Calculated properties

* Zn3SeS2 in Pmn2_1, no. 31: HSE06 net magnetic moment μ 0.00 μ_B/atom
* K2SrZn2O4 in C2/m: r2SCAN volume per atom 16.9 Å³/atom
* LaRhSi3 in I4mm: PBEsol mean linear thermal expansion coefficient at 300 K (full QHA, PBEsol) 9.1 ×10⁻⁶ K⁻¹, proportion of the expansion from γ > 0 modes offset by γ < 0 modes at 300 K in PBEsol 0.0 %
* Li3Sn2Cl7 in Cm: PBEsol static k value 43.0
* K3RhH4F10 in P-1: r²SCAN+rVV10 ρ 2.81 g/cm³, energy relative to competing phases 31 meV per atom, cohesive energy per atom 3.72 eV atom⁻¹
* K2Be(CN2)2 in I-4, no. 82: r2SCAN E_form -0.60 eV atom⁻¹
* lithium digermanate in Ccc2, no. 37: r2SCAN ρ 3.52 g/cm³, energy relative to competing phases 26 meV per atom, cohesive energy per atom 4.79 eV atom⁻¹
* SrMgSbH in P3m1, no. 156: r2SCAN calculated E_g^dir 2.65 eV
* BiO2 in Fm-3m: r2SCAN E_form -0.91 eV atom⁻¹
* Pd2BrCl3 in P1, no. 1: r²SCAN+rVV10 volume per atom 22.6 Å³/atom
* K2Tl2V2O7 in P-3m1, no. 164: r²SCAN, averaged at 300 K ⟨m_h*⟩ 0.57 m₀
* Ba2NiTiO6 in R-3m, no. 166: HSE06 calculated E_g^dir 3.26 eV
* CsThAu4 in R-3m: r2SCAN E_form -0.49 eV atom⁻¹
* strontium cyanamide in I4/mcm, no. 140: r2SCAN slope of wavenumber versus pressure for the highest mode at the Brillouin zone centre 6.35 cm⁻¹ per GPa, −∂ln ω/∂ln V of the highest-frequency phonon at Γ 0.23, pressure derivative of the highest Raman-active phonon frequency 3.43 cm⁻¹ per GPa, lowest mode Grüneisen parameter among Γ-point phonons above 50 cm⁻¹ -0.01, B (hydrostatic compression) 72 GPa
* GeCN2 in P2/c, no. 13: DD-r²SCANH with spin-orbit coupling calculated band gap E_g 3.26 eV
* BaMg2Sb2 in P-3m1: HSE06 calculated E_g^dir 2.11 eV, calculated E_g (with SOC) 1.14 eV
* KBeAs in Cmcm, no. 63: HSE06 net magnetic moment μ 0.00 μ_B/atom
* zircon-type ScAsO4 in I41/amd: r²SCAN+D4 ρ 4.45 g/cm³, energy relative to competing phases -114 meV per atom
* BeGaBO4 in I-4: HSE06 calculated band gap E_g 6.42 eV
* Pt2CuB in Cmcm, no. 63: anisotropic Eliashberg theory in r²SCAN anisotropic Eliashberg T_c (r2SCAN) 0.0 K
* CsAu(IO3)4 in C2, no. 5: r2SCAN volume per atom 17.6 Å³/atom [observed: volume 17.16 Å³/atom (293 K, diffraction)]
* Li2Ag2Al in R-3m, no. 166: r²SCAN, for the best-conducting or the mean polarisation lowest plasmon energy for the most conductive or the average polarisation 3.18 eV
* OsSn2 in I4/mcm: r2SCAN net magnetic moment μ 0.00 μ_B/atom
* BiSnSe2Br in C2/m, no. 12: r²SCAN+rVV10 volume per atom 30.0 Å³/atom